r²SCAN predicts that half-Heusler TaRhSn has a Poisson's ratio ν_H in the Hill approximation of 0.316, a polycrystalline P-wave velocity of 4.966 km/s, a polycrystalline shear wave velocity of 2.575 km/s and a Debye temperature derived from elastic moduli of 318.9 K.
r2SCAN+rVV10 predicts that TaSi3C4 (space group No. 160) (remark: doubtful: it includes the strain energy of another functional's geometry) has a formation enthalpy of -0.2 eV per atom.
rev-vdW-DF2 gives Mg3BN3 (space group No. 194) (ε_biax = -1.5% in the (0001) plane) an atomic volume of 12 Å³ per atom. When unstrained Mg3BN3 (P63/mmc) is measured, the volume is 12.46 Å³/atom (diffraction).
TASK predicts that LiNbTeO6 (space group No. 146) has a conduction-band effective mass of 0.62 m_0.
r²SCAN predicts that CaMgAgAuGa (space group C2221) (remark: without LO-TO splitting) has a maximum zone-center phonon frequency (no LO-TO splitting) of 259 cm-1.
HSE12s gives PdGe (space group P213) (at 10 GPa) (remark: without LO-TO splitting) a maximum zone-center phonon frequency (no LO-TO splitting) of 209 cm-1.
LDA+U gives Cr2S3Se (space group No. 156) (under 6 GPa pressure) an atomic volume of 15 Å³ per atom.
HSE06 predicts that NbZr2C (space group Cmcm) has an atomic volume of 17 Å³ per atom.
HSE06 gives HgZn2Te3 (space group P3m1) (+3.6% shear strain between [1-100] and [11-20]) (remark: without LO-TO splitting) a maximum zone-center phonon frequency (no LO-TO splitting) of 184 cm-1.
SevenNet-0 (machine-learned potential) gives YRhSi (space group P4/nmm) a C44 of 36.07 GPa, a Poisson's ratio ν_H in the Hill approximation of 0.327, a polycrystalline P-wave velocity of 4.829 km/s, a polycrystalline shear wave velocity of 2.449 km/s and a Debye temperature derived from elastic moduli of 304.6 K.
CHGNet 0.3.0 (machine-learned potential) predicts that CaCoCu2O4 (space group No. 123) has a frequency of the lowest Γ-point optical mode (negative values denote imaginary frequencies) of -116.4 cm-1.
PBEsol gives Ba2In2O5 (space group No. 12) a Debye temperature derived from elastic moduli of 312.9 K.
WC gives CaMgSe2 (space group No. 123) a computed smallest direct gap of 1.359 eV.
LDA gives rutile GeO2 (uniaxial strain ∥ [110]: +2%) a frequency of the lowest Γ-point optical mode (negative values denote imaginary frequencies) of 155.7 cm-1, an average high-frequency dielectric constant of 4.358 and a zero-frequency electronic refractive index (directional average) of 2.088. When unstrained GeO2 (P42/mnm) is measured, the electronic permittivity is 4.1 (in the basal plane). When unstrained GeO2 (crystalline, 6-coordinated Ge, P42/mnm) is measured, the refractive index is 2.016 (at 589 nm, mean over crystal directions if anisotropic).
PBEsol gives Pb6SSe4Te (space group No. 156) a frequency of the lowest Γ-point optical mode (negative values denote imaginary frequencies) of 27.51 cm-1 and a lattice contribution to the thermal conductivity normal to the c axis at 300 K of 1.233 W m⁻¹ K⁻¹.
HSE06 predicts that Ba3Sr4O7 (space group Immm) has a computed smallest direct gap of 3.869 eV.